Calculated properties

FePt3Zn2 [P4/mmm, tetragonal] was studied in PBEsol, where its net spin moment equals 0.60 μB per atom.

L10 CoPt [P4/mmm, tetragonal] (spins 120° spiral) was studied in AM05, where its net spin moment equals 0.00 μB per atom. Experiment gives CoPt (P4/mmm) a net moment of 1.2 μB/atom.

MnSnF6 [P-1, triclinic] was studied in r²SCAN, where its net spin moment equals 0.00 μB per atom.

FeSnAl [I4mm, tetragonal] was studied in MGGAC, where its net spin moment equals 0.33 μB per atom.